- 1T-PtS2: optB88-vdW heat of formation -0.4 eV atom⁻¹; vs measured: formation enthalpy = -108.8 kJ/mol
- TaBiO4 (Pnna, No. 52), on the r2SCAN structure: G0W0@PBE calculated bandgap 4.4 eV; vs measured: TaBiO4 (P-1): band gap = 3.06 eV (powder, UV-vis diffuse reflectance)